* tetragonal SnZnPF (space group P4/mmm): CHGNet 0.3.0 (machine-learned potential) (remark: without LO-TO splitting) highest optical phonon frequency at Γ 303 cm^-1
* anatase (TiO₂): PET-OMat-S+D3(BJ) (machine-learned potential) (remark: without LO-TO splitting) highest optical phonon frequency at Γ 620 cm^-1; vs measured: highest zone-centre phonon 639 cm⁻¹ (anatase, powder, Raman)
* antifluorite Li₂Te: PBEsol+D3(BJ) (remark: without LO-TO splitting) highest optical phonon frequency at Γ 350 cm^-1
* tetragonal In₄GaBi₅ (space group I-4m2): PET-OMAD-S (machine-learned potential) (remark: without LO-TO splitting) highest optical phonon frequency at Γ 164 cm^-1
* WO3 (space group P4/nmm), +0.75% uniaxial strain along [001]: PET-OMat-S (machine-learned potential) (remark: without LO-TO splitting) highest optical phonon frequency at Γ 989 cm^-1
* rhombohedral Mg₂BiBr (space group R3m): LDA (remark: without LO-TO splitting) highest optical phonon frequency at Γ 268 cm^-1
* gamma-GaSe (space group R3m), biaxially strained by +0.75% in the (0001) plane: MACE-MPA-0+D3(BJ) (machine-learned potential) (remark: without LO-TO splitting) highest optical phonon frequency at Γ 289 cm^-1; vs measured: unstrained GaSe (γ, R3m): highest zone-centre phonon 307.4 cm⁻¹ (single crystal, 298 K, A1 mode, Raman scattering)
* In3P2As (space group I-4m2): GFN1-xTB (tight binding) (remark: without LO-TO splitting) highest optical phonon frequency at Γ 339 cm^-1
* Ge3Si (space group P-4m2), +1% uniaxial strain along [001]: PET-OMat-S (machine-learned potential) (remark: without LO-TO splitting) highest optical phonon frequency at Γ 383 cm^-1
* trigonal Ge₅Si (space group P-3m1), biaxially strained by -1% in the (0001) plane: PET-OMAD-S (machine-learned potential) (remark: without LO-TO splitting) highest optical phonon frequency at Γ 391 cm^-1
* tetragonal Na₂WF₄Cl₂ (space group P4/mmm): PET-MAD-S 1.6 (machine-learned potential) (remark: doubtful: it relaxed to a cell whose proportions differ from the given one's by over 8%; without LO-TO splitting) highest optical phonon frequency at Γ 648 cm^-1
* MoS₂, free-standing 2D crystal: PBE (remark: without LO-TO splitting) highest optical phonon frequency at Γ 462 cm^-1